Calculated properties

r²SCAN+U run on Magnéli phase V7O13 finished: largest atomic magnetic moment = 1.35 μ_B, saturation magnetization = 0.52 T, magnitude of the spin polarization at the Fermi level = 100 %, lowest energy among non-FM spin configurations, referenced to FM = 5 meV per magnetic atom
r²SCAN run on rhombohedral Fe17Y2 finished: largest atomic magnetic moment = 2.91 μ_B, saturation magnetization = 1.92 T, magnitude of the spin polarization at the Fermi level = 47 %, lowest energy among non-FM spin configurations, referenced to FM = 151 meV per magnetic atom [expt.: ordered moment = 1.88 μB (for Fe, 10 K, neutron powder diffraction), saturation moment per atom = 1.768 μB (powder, 4.2 K, vibrating sample magnetometer)]
OFR2 run on Fe3Si (Fm-3m) finished: largest atomic magnetic moment = 2.53 μ_B, saturation magnetization = 1.36 T, magnitude of the spin polarization at the Fermi level = 11 %, lowest energy among non-FM spin configurations, referenced to FM = 43 meV per magnetic atom [expt.: ordered moment = 2.4 μB (for Fe), saturation magnetisation = 1.24 T]
r²SCAN run on full-Heusler MnCo2Si finished: largest atomic magnetic moment = 3.08 μ_B, saturation magnetization = 1.34 T, magnitude of the spin polarization at the Fermi level = 100 %, lowest energy among non-FM spin configurations, referenced to FM = 182 meV per magnetic atom [expt.: ordered moment = 3.57 μB (Heusler, for Mn), saturation magnetisation = 1.27 T (full Heusler)]
r²SCAN run on Ga5MnV (P4/mbm) finished: largest atomic magnetic moment = 3.46 μ_B, saturation magnetization = 0.00 T, magnitude of the spin polarization at the Fermi level = 0.00 %
r²SCAN run on Pt3NaO6 (Cmmm) (remark: the magnetic order is undecided) finished: largest atomic magnetic moment = 0.19 μ_B, saturation magnetization = 0.06 T, magnitude of the spin polarization at the Fermi level = 51 %, lowest energy among non-FM spin configurations, referenced to FM = 0.0 meV per magnetic atom
r²SCAN+U run on CrMgF6 (R-3) finished: largest atomic magnetic moment = 1.64 μ_B, saturation magnetization = 0.243 T, lowest energy among non-FM spin configurations, referenced to FM = 1 meV per magnetic atom
r²SCAN run on Fe7Ni5 (C2/m) finished: largest atomic magnetic moment = 2.93 μ_B, saturation magnetization = 1.98 T, magnitude of the spin polarization at the Fermi level = 58 %, lowest energy among non-FM spin configurations, referenced to FM = 60 meV per magnetic atom
r²SCAN+U run on NiAlW2O8 (P1) finished: largest atomic magnetic moment = 1.66 μ_B, saturation magnetization = 0.00 T, lowest energy among non-FM spin configurations, referenced to FM = -38 meV per magnetic atom
r²SCAN run on Lu3Y (P63/mmc) finished: largest atomic magnetic moment = 0.39 μ_B, saturation magnetization = 0.23 T, magnitude of the spin polarization at the Fermi level = 7 %, lowest energy among non-FM spin configurations, referenced to FM = 10 meV per magnetic atom
r²SCAN+U run on Fe2O5Te (P2_1/c) finished: largest atomic magnetic moment = 3.95 μ_B, saturation magnetization = 0.00 T, lowest energy among non-FM spin configurations, referenced to FM = -128 meV per magnetic atom
r²SCAN+U run on ScVO3 (R-3) (remark: the magnetic order is undecided) finished: largest atomic magnetic moment = 1.55 μ_B, saturation magnetization = 0.43 T, lowest energy among non-FM spin configurations, referenced to FM = 0.0 meV per magnetic atom
r²SCAN run on NbCr3S8 (R-3m) finished: largest atomic magnetic moment = 2.53 μ_B, saturation magnetization = 0.36 T, magnitude of the spin polarization at the Fermi level = 84 %, lowest energy among non-FM spin configurations, referenced to FM = 35 meV per magnetic atom
r²SCAN run on Fe5Ti (P-3m1) finished: largest atomic magnetic moment = 2.71 μ_B, saturation magnetization = 1.68 T, magnitude of the spin polarization at the Fermi level = 47 %
r²SCAN run on Cu3Ti2 (I4/mmm) (remark: the magnetic order is undecided) finished: largest atomic magnetic moment = 0.48 μ_B, saturation magnetization = 0.00 T, magnitude of the spin polarization at the Fermi level = 0.00 %, lowest energy among non-FM spin configurations, referenced to FM = -3 meV per magnetic atom
r²SCAN run on IrBi3O7 (Cmcm) (remark: the magnetic order is undecided) finished: largest atomic magnetic moment = 0.29 μ_B, saturation magnetization = 0.06 T, magnitude of the spin polarization at the Fermi level = 14 %, lowest energy among non-FM spin configurations, referenced to FM = -1 meV per magnetic atom